Lattice constant a: calculated and measured

GdZnAsO (P4/nmm)
- calculated, PBEsol: 3.934 Å
- experiment: 3.976 Å (single crystal, single-crystal X-ray diffraction)
- experiment: 3.976 Å (powder)

HfGa2 (I41/amd)
- calculated, PBEsol: 4.006 Å
- experiment: 4.046 Å (HfGa2 type)
- experiment: 4.041 Å (polycrystal, X-ray powder diffraction)

EuFCl (P4/nmm)
- calculated, PBEsol: 4.02 Å
- experiment: 4.118 Å (PbFCl type)
- experiment: 4.098 Å (PbFCl type)
- experiment: 4.127 Å (PbFCl type)

Heusler Fe2VSn
- calculated, LDA: 5.855 Å
- calculated, PBE: 6.017 Å
- calculated, PBEsol: 5.925 Å
- calculated, PBE0: 6.101 Å
- calculated, HSE06: 6.109 Å
- experiment: 5.959 Å (diffraction)

SrPt2 (Fd-3m)
- calculated, PBE: 7.88 Å
- calculated, PBEsol: 7.754 Å
- calculated, r2SCAN: 7.828 Å
- experiment: 7.742 Å (Cu2Mg type (C15), X-ray diffraction)

Li2VGeO5 (P4/nmm)
- calculated, r2SCAN: 6.503 Å
- experiment: 6.519 Å (single crystal, 298 K, single-crystal X-ray diffraction)

CsMnCl3 (Pm-3m)
- calculated, r2SCAN: 5.097 Å
- calculated, HSE06: 5.133 Å
- calculated, PBEsol: 5.006 Å
- experiment: 5.111 Å (CsMnCl3 III (cubic perovskite), high-pressure form)

Rb2TeCl6 (Fm-3m)
- calculated, LDA: 9.858 Å
- experiment: 10.25 Å (K2PtCl6 type (J1_1))
- experiment: 10.257 Å (K2PtCl6 type, 298 K, X-ray powder diffraction)
- experiment: 10.233 Å (K2PtCl6 type, single crystal, Weissenberg and precession X-ray)

trigonal Rb2GeF6
- calculated, PBE: 5.961 Å
- calculated, PBEsol: 5.824 Å
- experiment: 5.82 Å (trigonal)
- experiment: 5.83 Å (J1_13 type)

scheelite-type PbMoO4
- calculated, r2SCAN: 5.455 Å
- calculated, PBE: 5.509 Å
- calculated, PBEsol: 5.429 Å
- calculated, LDA: 5.371 Å
- calculated, PBE0: 5.466 Å
- experiment: 5.44 Å (scheelite, 298 K)
- experiment: 5.42 Å (wulfenite)
- experiment: 5.43 Å (tetragonal, single crystal)

beta-MoSi2
- calculated, PBEsol: 4.576 Å
- calculated, PBE: 4.614 Å
- calculated, LDA: 4.551 Å
- calculated, r2SCAN: 4.586 Å
- calculated, HSE06: 4.57 Å
- experiment: 4.596 Å (CrSi2 type, hexagonal, 300 K)

W3P (I-42m)
- calculated, r2SCAN: 9.823 Å
- calculated, PBEsol: 9.783 Å
- experiment: 9.858 Å (α-V3S type)

Cs2CdSe2O6 (R-3m)
- calculated, LDA: 5.752 Å
- calculated, PBEsol: 5.826 Å
- calculated, r2SCAN: 5.852 Å
- experiment: 5.825 Å (298 K, diffraction)

La2NiGa10 (I4/mmm)
- calculated, r2SCAN: 4.339 Å
- calculated, PBE: 4.38 Å
- experiment: 4.292 Å (Ce2NiGa10 type)

Ba2IrO4 (I4/mmm)
- calculated, r2SCAN: 4.011 Å
- calculated, PBEsol: 3.993 Å
- calculated, LDA: 3.946 Å
- experiment: 4.03 Å (K2NiF4-type layered perovskite, tetragonal)

skutterudite TbRu4P12
- calculated, PBEsol: 8 Å
- experiment: 8.034 Å (powder XRD)